{"formula": "FNa3O4", "sg": "I4/mmm, No. 139", "xc": "HSE06", "volume [Å³ per atom]": 12}
{"formula": "SiSrZn3", "sg": "I4mm, No. 107", "xc": "PET-MAD-S 1.6 (machine-learned potential)", "volume [Å³ per atom]": 19}
{"formula": "Ge6SiC", "sg": "P3m1", "case": "-0.75% biaxial strain in the (0001) plane", "xc": "r2SCAN", "volume [Å³ per atom]": 19}
{"formula": "Cd2Mg2S3Se", "sg": "Pmm2, No. 25", "xc": "CHGNet 0.3.0+D3(BJ) (machine-learned potential)", "volume [Å³ per atom]": 25}
{"formula": "CdNa2SnTe4", "sg": "I-4, No. 82", "xc": "HSE06", "volume [Å³ per atom]": 39}
{"formula": "FTi", "sg": "R-3m, No. 166", "case": "3 GPa", "xc": "rVV10", "volume [Å³ per atom]": 13}
{"formula": "S5Sn4", "sg": "I4/m, No. 87", "xc": "r2SCAN", "volume [Å³ per atom]": 25}
{"formula": "BeHgS2", "sg": "Cm, No. 8", "xc": "PET-OMat-S (machine-learned potential)", "volume [Å³ per atom]": 20}
{"formula": "Pb4S4SeSr", "sg": "Imm2, No. 44", "xc": "MACE-MPA-0 (machine-learned potential)", "volume [Å³ per atom]": 28}
{"formula": "Cu3PbSn2", "sg": "R32, No. 155", "xc": "PET-OMat-S (machine-learned potential)", "volume [Å³ per atom]": 20}
{"formula": "AgAl3Ti2", "sg": "P2/m, No. 10", "xc": "HSE06", "volume [Å³ per atom]": 16}
{"formula": "LaScGa2", "sg": "P4/mmm", "case": "-1% uniaxial strain along [001]", "xc": "HSE06", "volume [Å³ per atom]": 22}
{"formula": "C2Ge5Si", "sg": "R3m, No. 160", "xc": "r2SCAN", "volume [Å³ per atom]": 17}
{"formula": "CaLiMg", "sg": "I4mm, No. 107", "xc": "r2SCAN", "volume [Å³ per atom]": 28}
{"formula": "Ag4Pd4Ge", "sg": "I4/mmm", "xc": "r2SCAN", "volume [Å³ per atom]": 16}
{"formula": "ScAl3N4", "sg": "Amm2", "case": "-2.4% uniaxial strain along [010]", "xc": "PBEsol", "volume [Å³ per atom]": 11}
{"formula": "BaGeMg", "sg": "P4/nmm, No. 129", "experiment": "volume = 28.42 Å³/atom (diffraction)", "xc": "LDA", "volume [Å³ per atom]": 27}
{"formula": "Se2Ti", "sg": "Pbcn, No. 60", "case": "(001) in-plane biaxial strain of -0.8%", "experiment": "unstrained Se2Ti (P-3m1): volume = 21.60 Å³/atom (diffraction)", "xc": "PET-OMAD-S (machine-learned potential)", "volume [Å³ per atom]": 21}
{"formula": "AgInZr", "sg": "P63/mmc, No. 194", "xc": "r2SCAN", "volume [Å³ per atom]": 20}
{"formula": "AlGa2MoSc2", "sg": "C2/m, No. 12", "xc": "PBEsol", "volume [Å³ per atom]": 17}
{"formula": "AsIn4P3", "sg": "Pmm2, No. 25", "xc": "GFN1-xTB (tight binding)", "volume [Å³ per atom]": 27}
{"formula": "CdIn4SSb4", "sg": "R3m, No. 160", "xc": "TM", "volume [Å³ per atom]": 33}
{"formula": "L10 CrPt", "xc": "MS-PBEl", "volume [Å³ per atom]": 14}
{"formula": "Cd2ZrN2", "sg": "P-3m1", "xc": "LDA", "volume [Å³ per atom]": 14}